Calculated properties

Task: estimate the HSE06 result for a sheet of CuGaBr4.
Answer: EA 4.37 eV

Q: What does GLLB-SC give for tetragonal tungstic oxide (space group #130)?
A: The calculated bandgap energy is 2.86 eV.
In experiments on WO3 (P21/c), the band gap is 2.76 eV.

Q: What does PBE give for Co2Ge (space group Pnma) (+2% biaxial strain in the (010) plane, other dimensions held)?
A: The DOS near E<sub>F</sub> (about ±0.4 eV) is 1.026 states/eV per atom, the spin polarization near the Fermi level is -30.94 % and the max. atomic spin moment m<sub>s</sub> is 0.771 μ_B.

Q: What does PBEsol give for PbVCO (space group #156) (+2.25% shear deformation between [1-100] and [0001])?
A: The average nearest-neighbor distance is 1.934 angstrom, the min. O–1NN distance is 1.643 angstrom and the maximum first-shell bond length around oxygen is 1.643 angstrom.

Q: What does PBE give for RuCoNi2Si8 (space group P4mm) (-1% biaxial strain in the (001) plane)?
A: The strain perpendicular to the (001) plane is 1.226 %.

Task: estimate the PET-MAD-S 1.6 (machine-learned potential) result for Sc2AuSn (space group F-43m).
Answer: second-order elastic constant C<sub>11</sub> 41.34 GPa, second-order elastic constant C<sub>12</sub> 102.7 GPa and second-order elastic constant C<sub>44</sub> -1.17 GPa

Q: What does PBE give for FePtNi6 (space group Pmm2) (-1.5% biaxial strain in the (001) plane, other dimensions held)?
A: The average nearest-neighbor distance is 2.481 angstrom, the min. Pt–1NN distance is 2.520 angstrom and the maximum first-shell bond length around platinum is 2.555 angstrom.

Q: What does PBE give for Ca<sub>2</sub>AgInO<sub>4</sub> (space group #123)?
A: The formation energy from the elements is -1.68 eV atom⁻¹.

Q: What does PBE give for zinc telluride (-3% strain applied along the [110] axis)?
A: The cell volume per atom is 29.1 A^3/atom.
When unstrained ZnTe (F-43m) is measured, the volume is 28.08 Å³/atom (diffraction).

Task: estimate the r2SCAN result for lead titanium oxide (space group #221) (at the lattice parameters of PbSnO<sub>3</sub>).
Answer: lowest Γ-point phonon frequency excluding acoustic modes (imaginary reported as negative) -313.5 cm^-1, average high-frequency dielectric constant 7.800, polarization-averaged long-wavelength refractive index 2.793 and refractive index difference n<sub>e</sub> − n<sub>o</sub> 0.000
In the lab, unstrained PbTiO3 (P4mm) shows an electronic permittivity of 7 (300 K). In the lab, unstrained PbTiO3 (tetragonal, P4mm) shows a refractive index of 2.75 (at 589 nm).

Task: estimate the SevenNet-l3i5 (machine-learned potential) result for Ge<sub>2</sub>BC<sub>2</sub> (space group #139).
Answer: lowest Γ-point phonon frequency excluding acoustic modes (imaginary reported as negative) -387.9 cm^-1

Task: estimate the PBE result for calcium dihydride (space group #225) (remark: doubtful: it includes the strain energy of another functional's geometry).
Answer: energy relative to the Pnma phase 23.13 meV per atom

Task: estimate the r2SCAN result for GaBPAs (space group #156).
Answer: formation energy from the elements -0.05 eV atom⁻¹

Task: estimate the PW91 result for LaNi<sub>2</sub> (space group #227) (at the lattice parameters of ZrNi<sub>2</sub>).
Answer: calculated bandgap energy 0.00 eV
In the lab, unstrained LaNi2 (phase not stated) shows a band gap of 0 eV (a metal, no gap).

Task: estimate the HSE06@PBE result for HfZrSe<sub>4</sub> (space group #11).
Answer: calculated bandgap energy 1.60 eV

Q: What does PBE+D3(BJ) give for Ga<sub>2</sub>TeSe (space group #187) (-2% isotropic strain within the (0001) plane)?
A: The cell volume per atom is 26.5 A^3/atom.